Simulation summary

Formula & Space group & System & lab value & Functional & Remark & Result \\
\hline
tetragonal AlSb2O4Br & P4/mmm & - & - & DFT (r2SCAN) & - & calculated smallest direct gap 2.096 eV \\
monoclinic Mg4Se3Te & Cm & +1% uniaxial strain along [010] & - & DFT-LDA & - & volume 28 Å³/atom \\
V2Ag5Au3 & Amm2 & - & - & hybrid DFT (HSE06) & - & spin polarisation near the Fermi level -11.92 %; largest spin moment on one atom 2.625 μB \\
rhombohedral Cu2TeI6 & R-3 & - & - & DFT-LDA & - & volume 32 Å³/atom \\
Pb3Zn2S2Te3 & Cm & - & - & DFT (r2SCAN) & - & shear modulus (Hill average) 10.94 GPa; Young's modulus (Hill average) 28.35 GPa; Poisson's ratio (Hill average) 0.296; longitudinal speed of sound in a polycrystal 2.437 km/s; transverse speed of sound in a polycrystal 1.313 km/s; elastic Debye temperature 138.4 K \\
tetragonal Ba2HfS2Te2 & I4/mmm & - & - & TASK & - & calculated smallest direct gap 0.927 eV \\
AgAl3As2Se2 & P-4m2 & - & - & DFT (r2SCAN) & - & lattice constant a 3.988 Å; lattice constant c 11.95 Å; density 4.338 g/cm³; mean distance to the nearest neighbour 2.463 Å \\
monoclinic La4SnGe3 & Cm & - & - & TASK & - & density of states within about 0.2 eV of the Fermi level 0.644 states/eV per atom \\
orthorhombic TiMo & Cmme & - & - & DFT-LDA & - & density of states within about 0.2 eV of the Fermi level 1.410 states/eV per atom; mean Fermi velocity 2.918 10⁵ m/s \\
Sr3Ga2SnPb & Imm2 & - & - & r2SCAN+SOC & - & formation energy -0.7 eV/atom \\
hexagonal Ga2C & P6_3/mmc & - & - & HISS & doubtful & calculated smallest direct gap 2.816 eV \\
orthorhombic Sr3Ga4 & Immm & - & - & PET-OMAD-S (machine-learned potential) & - & shear modulus (Hill average) 20.08 GPa; Young's modulus (Hill average) 49.92 GPa; Poisson's ratio (Hill average) 0.243; longitudinal speed of sound in a polycrystal 3.586 km/s; transverse speed of sound in a polycrystal 2.090 km/s; elastic Debye temperature 227.4 K \\
rhombohedral lanthanum aluminium oxide & R-3c & +2.4% biaxial strain in the (10-10) plane & unstrained LaAlO3 (R-3c): band gap 5.6 eV (single crystal, optical measurement) & B3LYP & - & calculated band gap 5.7 eV \\
Pb2HgSnSe4 & P2/m & - & - & DFT (PBEsol) & - & elastic Debye temperature 168.4 K \\
tetragonal K2Ca2BiAs & P4mm & -0.75% biaxial strain in the (001) plane & - & DFT-LDA & - & volume 34 Å³/atom \\
orthorhombic AlMo5 & Cmmm & - & - & DFT (PBEsol) & without LO-TO splitting & highest zone-center phonon frequency 369 cm-1 \\
RbGeSbBr6 & P312 & - & - & DFT (r2SCAN) & - & lattice constant a 7.241 Å; lattice constant c 7.625 Å; density 3.642 g/cm³; mean distance to the nearest neighbour 2.889 Å; shortest distance from Ge to its first shell of neighbours 2.819 Å; longest distance from Ge to its first shell of neighbours 2.819 Å \\
monoclinic TaCoRh & C2/m & -1.5% biaxial strain in the (001) plane, other dimensions held & - & hybrid DFT (HSE06) & - & density of states within about 0.2 eV of the Fermi level 0.403 states/eV per atom; energy relative to the unstrained cell 12.77 meV/atom; mean in-plane stress, positive in tension -10.37 GPa \\
orthorhombic Sb2Te5 & Fdd2 & - & - & DFT (PBEsol) & without LO-TO splitting & highest zone-center phonon frequency 180 cm-1 \\
tetragonal CoNi8 & I4/mmm & - & - & DFT (r2SCAN) & - & calculated band gap 0.0 eV \\
ScAlNb2O8 & P2 & - & - & DFT-LDA & doubtful: it includes the strain energy of another functional's geometry & energy of mixing from ScNbO4 and AlNbO4 in the P2/c structure 17.99 meV/atom \\
rhombohedral MgGa2 & R32 & - & - & DFT (PBEsol) & - & resistivity from phonons at 300 K (in the basal plane) 13.28 μΩ cm; resistivity from phonons at 300 K (along c) 12.27 μΩ cm; electron-phonon coupling constant λ 1.068; electrons' mean free path at 300 K 6.023 nm \\
rhombohedral InAl4N5 & R-3m & - & - & PET-MAD-S 1.6+D3(BJ) (machine-learned potential) & - & shear modulus (Hill average) 172.1 GPa; Young's modulus (Hill average) 420.1 GPa; elastic constant C11 519.5 GPa; elastic constant C12 144.7 GPa; elastic constant C13 81.42 GPa; elastic constant C33 601.2 GPa \\
tetragonal ZrZn2Ge & I4/mmm & - & - & MS-PBEl & - & density of states within about 0.2 eV of the Fermi level 0.506 states/eV per atom; mean Fermi velocity 4.912 10⁵ m/s \\
rhombohedral ZnAlAsS & R3m & +2% biaxial strain in the (10-10) plane & - & DFT (PBEsol) & - & calculated band gap 0.9 eV \\
cubic Mg2NiPd & Fm-3m & on the lattice of Mg2NiCu & - & DFT-LDA & - & density of states within about 0.2 eV of the Fermi level 0.496 states/eV per atom; mean Fermi velocity 5.903 10⁵ m/s; largest spin moment on one atom 0.000 μB \\
rhombohedral SrAg4Sb2 & R-3m & +2% uniaxial strain along [11-20] & - & DFT (PBEsol) & without LO-TO splitting & highest zone-center phonon frequency 149 cm-1 \\
monoclinic Ca2PdPtH8 & C2/m & - & - & TPSS & - & energy of mixing from CaPtH4 and CaPdH4 in the Immm structure 0.137 meV/atom \\
monoclinic Tl2SnZn2Te4 & C2/m & - & - & hybrid DFT (HSE06) & - & mean distance from the Tl site to its 14 nearest neighbours 3.924 Å \\
Bi2O2Se & I4/mmm & - & - & DFT (r2SCAN) & - & lowest optical phonon at the zone centre (negative if imaginary) 15.75 cm⁻¹ \\
tetragonal SrPdAs & I4_1md & - & - & MACE-MPA-0 (machine-learned potential) & - & volume 24 Å³/atom \\
cubic Zr2MoAu & Fm-3m & - & - & MACE-MPA-0 (machine-learned potential) & - & formation energy -0.2 eV/atom \\